{"compound": "Ge3Si5", "space_group": "Amm2", "system": "V_Si[0] (site 1 of 4), Ge-rich limit, 32-atom supercell", "method": "PET-OMat-S (machine-learned potential)", "formation energy [eV]": 3.0}
{"compound": "MoReS4", "space_group": "Cm", "system": "nanosheet, layer count 1", "method": "PBE+D3(BJ)", "density of states within about 0.2 eV of the Fermi level [states/eV per atom]": 0.506}
{"compound": "Al4BSbAs4", "space_group": "Imm2", "method": "DFT-PBEsol", "mean electron effective mass [m_e]": 0.33}
{"compound": "VCo2Al", "space_group": "Fm-3m", "measured": "a = 5.77 Å (L2_1/B2, partial B2 disorder)", "method": "DFT-r2SCAN", "lattice constant a [Å]": 5.720}
{"compound": "InGa3Te2S2", "space_group": "P3m1", "system": "H_i[0], 32-atom cell, μ_i = μ_i(pure element)", "method": "PBE+D4", "remark": "doubtful: it includes the strain energy of another functional's geometry", "formation energy [eV]": 1.1}
{"compound": "rhombohedral BiAlO3", "space_group": "R3c", "system": "(11-20) surface, 10.7 Å film", "method": "DFT-r2SCAN", "remark": "doubtful: it includes the strain energy of another functional's geometry", "surface energy [J/m2]": 1.4}
{"compound": "B-type Sc2O3", "space_group": "C2/m", "method": "DFT-PBEsol", "shortest distance between two atoms [Å]": 2.027}
{"compound": "chalcopyrite CuInS2(110) surface", "space_group": "I-42d", "system": "5.8-Å-thick slab", "measured": "CuInS2 (I-42d): ionisation energy 5.05 eV", "method": "DFT (LDA)", "ionization energy [eV]": 5.4}
{"compound": "Al3P2As", "space_group": "C222", "method": "LAK", "remark": "doubtful: it includes the strain energy of another functional's geometry", "formation energy [eV/atom]": -0.7}
{"compound": "BaCa2As2(100) surface", "space_group": "Cmc2_1", "system": "9.3-Å-thick slab", "method": "DFT-PBEsol", "mean distance to the nearest neighbour [Å]": 2.898, "distance between the film's outermost nuclei [Å]": 10.03, "shortest distance between two atoms [Å]": 2.786}
{"compound": "B1 InN", "measured": "InN (P63mc): volume 15.39 Å³/atom (diffraction)", "method": "DFT-r2SCAN", "volume [Å³/atom]": 13}
{"compound": "ZnHgSSe(11-20) surface", "space_group": "R3m", "system": "8.1-Å-thick slab", "method": "PBE0@PBE", "electron affinity [eV]": 3.9}
{"compound": "Al2InGa3As4N2", "space_group": "Cm", "method": "AM05", "mean electron effective mass [m_e]": 0.08}
{"compound": "GaAlO3", "space_group": "R-3", "measured": "GaAlO3 (alloy, R-3c): band gap 6.45 eV (film, XPS energy-loss onset)", "method": "r2SCAN+D3(BJ)", "computed widest gap near the Fermi level [eV]": 5.072, "computed gap between filled and empty levels [eV]": 5.072}
{"compound": "Sb3Al3P2As4", "space_group": "Cm", "method": "DFT-PBE", "remark": "doubtful: the gap is so narrow that the bands may be inverted", "hole mass (harmonic mean over directions) [m_e]": 0.194}
{"compound": "In2Ga2AlP5(11-20) surface", "space_group": "R3m", "system": "6.0-Å-thick slab", "method": "DFT (LDA)", "ionization energy [eV]": 5.4}
{"compound": "monoclinic InSe", "system": "nanosheet, 2L", "method": "PBE+D3(BJ)", "hole mass (harmonic mean over directions) [m_e]": 4.747}
{"compound": "PtAuIn4", "space_group": "R-3m", "system": "V_Au[0], 24-atom cell, μ_i = μ_i(pure element)", "method": "DFT-PBEsol", "formation energy [eV]": 1.4}
{"compound": "Sn2GeSi(010) surface", "space_group": "Cm", "system": "8.3-Å-thick slab", "method": "rSCAN", "remark": "doubtful", "density of states within about 0.2 eV of the Fermi level [states/eV per atom]": 0.448}
{"compound": "rock-salt AgCl", "space_group": "Fm-3m", "system": "(001) surface, 10.9 Å film", "method": "DFT-r2SCAN", "mean distance to the nearest neighbour [Å]": 2.741, "distance between the film's outermost nuclei [Å]": 8.491, "shortest distance between two atoms [Å]": 2.714}
{"compound": "HfNb2CN2(10-10) surface", "space_group": "P-3m1", "system": "5.5-Å-thick slab", "method": "DFT-PBEsol", "mean distance to the nearest neighbour [Å]": 2.030, "distance between the film's outermost nuclei [Å]": 4.203, "shortest distance between two atoms [Å]": 2.010}
{"compound": "GeSiN2O(010) surface", "space_group": "Cc", "system": "8.4-Å-thick slab", "method": "HSE06@PBE", "computed band gap [eV]": 3.8}
{"compound": "ZnSnN2", "space_group": "R3m", "system": "neutral Sn vacancy, 28-atom cell, from the pure elements", "method": "DFT-PBEsol", "formation energy [eV]": 5.6}
{"compound": "ScGe2SbTe5", "space_group": "P3m1", "system": "V_Te[0] (next to 3 Ge), 36-atom cell, μ_i = μ_i(pure element)", "method": "rVV10", "formation energy [eV]": 2.1}